Calculated properties

crystal	space group	system	method	remark	result	experiment
YRu2Ge2	I4/mmm	-	MACE-MPA-0 (machine-learned potential)	-	softest optical mode frequency at q = 0 (negative if unstable) 89.29 cm^-1	-
rutile MoO2	-	-	hybrid DFT (HSE06)	-	cell volume per atom 11.3 Å³/atom	volume 11.02 Å³/atom (diffraction)
SnSi3	P-6m2	-	DFT-LDA	-	cell volume per atom 22.5 Å³/atom	-
SrAg2GeS4	I222	on the lattice of BaAg2GeS4	hybrid DFT (HSE06)	-	calculated bandgap 1.57 eV	unstrained SrAg2GeS4 (tetragonal Ag2BaGeS4 type, I-42m): band gap 1.73 eV (powder, diffuse reflectance)
CsCaBr3	P4/mbm	-	DFT (PBEsol)	-	cell volume per atom 35.6 Å³/atom	-
Sr2CoIrIn4	Amm2	-	hybrid DFT (HSE06)	-	cell volume per atom 23.8 Å³/atom	-
InAl5AsSb5	P3m1	at 3 GPa	B1WC	-	calculated bandgap 1.50 eV	-
ScCu4Cd	F-43m	+2.4% biaxial strain in the (110) plane	hybrid DFT (HSE06)	-	cell volume per atom 15.2 Å³/atom	-
BaPdO3	P6_3mc	+2.4% uniaxial strain along [11-20], other dimensions held	BLYP	-	energy difference ΔE with respect to the unstrained lattice 2.754 meV per atom; applied uniaxial stress (σ > 0 for tension) 2.170 GPa	-
YLuTa2O8	C2	-	DFT (PBEsol)	-	static k value 19.7	-
SrMg2P2	P-3m1	+0.8% uniaxial strain along [0001]	DFT (r2SCAN)	-	cell volume per atom 23.3 Å³/atom	-
HfTiSi2S8	I-4m2	-	DFT (PBEsol)	doubtful: the cell and its end members may not have kept one structure	energy of mixing ΔE_mix (reference states: HfSiS4 and TiSiS4, both in space group I41/amd) 6.847 meV per atom	-
NaCdSb	P6_3/mmc	-	DFT (PBEsol)	-	cell volume per atom 27.6 Å³/atom	-
KCsLiVTe4	I-4	-	PET-MAD-S 1.6+D3(BJ) (machine-learned potential)	-	cell volume per atom 37.4 Å³/atom	-
Hf3CO2	I4/mmm	on the lattice of Hf3CN2	DFT (r2SCAN)	-	mean density of states in a window of roughly ±0.2 eV centred on E_F 0.334 states/eV per atom; direction-averaged Drude plasma frequency 6.677 eV; ħω_p,ab 7.671 eV; Drude ħω_p (c-axis component) 4.004 eV; mean ρ_0 × λ over crystal directions 9.230 10⁻¹⁶ Ω m²; resistivity–mean free path product in the basal plane 7.403 10⁻¹⁶ Ω m²	-
RbAlPH	P63mc	-	mBEEF	-	calculated minimum direct band gap 3.242 eV	-
Zn2Hg4Se5Te	P3m1	+3% biaxial strain in the (10-10) plane	PET-MAD-S 1.6 (machine-learned potential)	-	energy difference ΔE with respect to the unstrained lattice 11.77 meV per atom; half-trace of the in-plane stress tensor (compression negative) 2.205 GPa	-
HgZnSn2Bi4	I-4	-	DFT-LDA	-	cell volume per atom 34.5 Å³/atom	-
SrLaCu2Sb2	P-3m1	-	OFR2	doubtful: it includes the strain energy of another functional's geometry	enthalpy of formation -0.83 eV atom⁻¹	-
ZrSn5O3	P31m	-	DFT (r2SCAN)	-	cell volume per atom 22.9 Å³/atom	-
gamma-GaSe	R3m	+2% uniaxial strain along [1-100]	r2SCAN+D3(BJ)	-	softest optical mode frequency at q = 0 (negative if unstable) 58.87 cm^-1	-
SrO2	C2/c	-	hybrid DFT (HSE06)	-	calculated minimum direct band gap 5.420 eV	-
TaTi2Ni6Al3	Immm	-	MACE-MPA-0 (machine-learned potential)	-	enthalpy of formation -0.56 eV atom⁻¹	-
MgHg2ZnTe4	Pmm2	-	hybrid DFT (HSE06)	-	calculated bandgap 1.13 eV	-